crystal  space group  system  method  result  observed
B4TaZr  P6/mmm  NM calculation  r²SCAN  calculated bandgap 0.00 eV  -
SrAlSn  Imm2  -  r²SCAN  total magnetic moment per atom 0.00 μB/atom  -
Ca2GeHg2O12Ti3  P21/c  -  r²SCANh  total magnetic moment per atom 0.00 μB/atom  -
PdCu5Zn6  P-3m1  (12-34) surface  r²SCAN  work function Φ 4.47 eV  -
Os3Re  P63/mmc  (0001) surface  r²SCAN  work function Φ 5.13 eV  -
ZnGeN2  I-42d  temperature: 300  r²SCAN  c-axis lattice thermal conductivity at 300 K from the Boltzmann transport equation with r2SCAN 69.30 W/mK  -
CsP2S6Sc  P312  -  r²SCAN+rVV10  total magnetic moment per atom 0.00 μB/atom  -
Sn6Ge7Te10S3  R3  -  r²SCAN+rVV10  shear modulus G 21 GPa; modulus of elasticity in tension 53 GPa  -
1T-LiTiS2  P-3m1  -  r²SCAN  density ρ 3.06 g cm⁻³; E_hull (compound itself excluded from the hull) -31 meV/atom; cohesive energy (E_coh) 4.68 eV/atom; N(EF) 0.31 per eV per atom  -
carbon (C)  Immm  -  r²SCAN+rVV10  phonon mean free path at 50% cumulative lattice thermal conductivity at 300 K (BTE, r2SCAN) 558.8 nm; κL (avg., isotopically pure, 300 K, r2SCAN-BTE) 89.10 W/mK; fractional four-phonon contribution to the inverse lifetime of heat-carrying phonons at 300 K from Boltzmann transport theory at the r2SCAN level 0.8 %  -
DyGaSn  Cmcm  (001) surface  r²SCAN  surface energy γ 0.80 J/m2  -
Al3CuGeNi  R3m  spin-orbit: if heavy  r²SCAN  minimum eigenvalue of the electron-phonon resistivity tensor ρe-ph at 300 K 6.77 μΩ·cm; resistivity anisotropy ρ_max/ρ_min 1.17; r2SCAN Ziman electron-phonon resistivity at 77 K, SOC-corrected where applicable 0.82 μΩ·cm; d ln ρe-ph/dT at T = 300 K (r2SCAN, SOC-corrected where applicable) 0.388 % per K; Drude relaxation time at 300 K (r2SCAN, with any spin-orbit correction) 13.9 fs; r2SCAN plasma energy including any spin-orbit correction 7.04 eV  -
silicon(IV) oxide (SiO2)  P21  -  r²SCAN  atomic volume 16.3 Å³/atom  SiO2 (P3121): volume = 12.56 Å³/atom (diffraction)
Ni3SiTa2 Laves phase  -  (21-30) surface  r²SCAN  surface energy γ 2.81 J/m2  -
AsRuSe  P21/c  -  r²SCAN+rVV10  enthalpy of formation -0.50 eV/atom  -
MgZn2Se2S  P3m1  bands: hse06, direction: fastest, kelvin: 300, field: 100, length: 50  ensemble Monte Carlo (on r²SCAN's valleys corrected by HSE06)  transient electron drift velocity averaged over the initial 50 nm at 100 kV/cm 2.67 10⁷ cm/s; electron drift mobility in the field direction from Monte Carlo simulation 590 cm2/V·s  -
marcasite-type RuP2  Pnnm  -  HSE  calculated min. direct gap 1.78 eV  -
TiOF  P21/c  -  r²SCAN+rVV10  enthalpy of formation -3.41 eV/atom  -
Ag3In2Sc  P63/mmc  -  r²SCAN  incompressibility 84 GPa  -
Nb4Si3W  I4/mcm  (210) surface  r²SCAN  work function Φ 4.27 eV  -
Sc2TiO5  Cmcm  -  r²SCAN, of the electrons alone, at long wavelengths  birefringence 0.064; index of refraction (n) 2.107  -
tetragonal germanium disulphide  I-42d  -  r²SCAN+rVV10  incompressibility 27 GPa  GeS2 (amorphous): bulk modulus = 13.5 GPa
Au3Cu3Nb2Se8  P-43m  -  r²SCAN  shear modulus G 21 GPa; modulus of elasticity in tension 52 GPa  -
GeMg2O9Ta2  R3c  (11-20) surface  r²SCAN  surface energy γ 1.13 J/m2  -